Calculated properties

A two-dimensional crystal of GaTe (space group R3m, no. 160) (4-layer) was studied in PBE, where its computed minimum direct band gap equals 0.862 eV. In the lab, GaTe (P63/mmc) shows a smallest direct gap of 1.45 eV (film, optical transmission).